First-principles data

Task: estimate the SOGGA result for an ultrathin sheet of CrGaSe3 [No. 36] (2-layer).
Answer: calculated band gap E_g 0.59 eV

Task: estimate the r2SCAN+D3(BJ) result for the (100) surface of RbAgO2 [C2/c] (16.3 Å film).
Answer: calculated band gap E_g 0.84 eV

Task: estimate the GW (G0W0 from HSE06) result for Au2FeCoF12 [No. 2].
Answer: calculated band gap E_g 4.70 eV

Q: What does DFT-HSE06 give for the (010) surface of Mg2CdS3 [Fdd2] (6.0 Å film)?
A: The calculated band gap E_g is 3.61 eV.

Q: What does HSEsol give for NaBC [P-6m2]?
A: The calculated band gap E_g is 0.92 eV.

Task: estimate the MS1 result for a (100) slab of ZrTaC2 [No. 129] (4.8-Å-thick slab).
Answer: calculated band gap E_g 0.00 eV

Q: What does HSE12s give for a (001) slab of Hf2RuAu6 [No. 12] (12.4-Å-thick slab)?
A: The calculated band gap E_g is 0.00 eV.

Task: estimate the HSE12s result for a (100) slab of MgLa2P2 [No. 127] (11.5-Å-thick slab).
Answer: calculated band gap E_g 0.00 eV

Task: estimate the DFT-r2SCAN result for a (110) slab of Ti3RhPt2 [No. 123] (8.0-Å-thick slab).
Answer: calculated band gap E_g 0.00 eV

Q: What does DFT-PBEsol give for IrNiCuAlGa2 [No. 107]?
A: The calculated band gap E_g is 0.00 eV.

Q: What does DFT-HSE06 give for SbAsAg2Se4 [P2/m]?
A: The calculated band gap E_g is 0.00 eV.

Q: What does DFT-r2SCAN give for In6Bi2SbSe3 [No. 12]?
A: The calculated band gap E_g is 0.00 eV.

Q: What does sX-LDA give for MgSeO3 [No. 62]?
A: The calculated band gap E_g is 5.27 eV.

Q: What does PBEsol+DMFT give for a (001) slab of ScMnGe [No. 139] (6.7-Å-thick slab)?
A: The calculated band gap E_g is 0.00 eV.

Q: What does DFT-HSE06 give for a (110) slab of MnFe2Ni3 [No. 38] (3.7-Å-thick slab)?
A: The calculated band gap E_g is 0.00 eV.

Task: estimate the DFT-PBEsol result for a (100) slab of NiSi [No. 59] (8.8-Å-thick slab).
Answer: calculated band gap E_g 0.00 eV
Measurements on bulk NiSi (Pnma) find a band gap of 0 eV (metallic, no gap).

Task: estimate the DFT-PBEsol result for a (010) slab of Mg2Y3Au3Zn [No. 38] (13.0-Å-thick slab).
Answer: calculated band gap E_g 0.00 eV

Q: What does DFT-HSE06 give for Zr2Zn3 [No. 63]?
A: The calculated band gap E_g is 0.00 eV.

Task: estimate the DFT (LDA) result for a (110) slab of Sr2CdPAs [No. 36] (12.6-Å-thick slab).
Answer: calculated band gap E_g 0.55 eV

Q: What does HISS give for a (001) slab of ScCu2Si [No. 63] (12.6-Å-thick slab)?
A: The calculated band gap E_g is 0.00 eV.

Task: estimate the HISS result for an ultrathin sheet of CoO8Cl2 [No. 148] (1 layer thick).
Answer: calculated band gap E_g 6.49 eV

Task: estimate the TASK result for a (100) slab of Y4ScS4 [No. 87] (8.4-Å-thick slab).
Answer: calculated band gap E_g 0.00 eV

Task: estimate the DFT-PBEsol result for Rb2TeBr4I2 [No. 87].
Answer: calculated band gap E_g 1.65 eV

Task: estimate the DFT-HSE06 result for a (100) slab of In4GaAs5 [No. 119] (8.5-Å-thick slab).
Answer: calculated band gap E_g 1.45 eV
When In0.8Ga0.2As (alloy, zinc blende, F-43m) is measured, the band gap is 0.52 eV (film, 300 K, photoluminescence).

Q: What does DFT-HSE06 give for β-BiFeO3 [No. 62] (remark: not the ground state; doubtful)?
A: The calculated band gap E_g is 1.71 eV.

Task: estimate the rVV10 result for a (101) slab of MgTi [No. 129] (16.4-Å-thick slab).
Answer: calculated band gap E_g 0.00 eV

Q: What does DFT-PBEsol give for a (10-10) slab of MgCN2 [No. 166] (5.6-Å-thick slab) (remark: doubtful: the cells may differ in a second way, such as a distortion that only some of them made, so their differences needn't come from the stated change)?
A: The calculated band gap E_g is 1.15 eV.

Task: estimate the DFT-HSE06 result for Cu3Nb2O8 [P-1] (remark: not the ground state).
Answer: calculated band gap E_g 2.92 eV
Experiment gives Cu3Nb2O8 (P-1) a band gap of 2.5 eV (film, 145 nm, 295 K, UV-vis absorption edge).

Task: estimate the DFT-HSE06 result for Ti10Sn7 [No. 162].
Answer: calculated band gap E_g 0.00 eV

Q: What does DFT-HSE06 give for CuAl2AsSe2 [No. 119]?
A: The calculated band gap E_g is 1.85 eV.

Task: estimate the HISS+SOC result for a (11-20) slab of MgCdSeTe [No. 160] (11.0-Å-thick slab).
Answer: calculated band gap E_g 2.66 eV

Q: What does DFT-r2SCAN give for Co5Pt4 [No. 139]?
A: The calculated band gap E_g is 0.00 eV.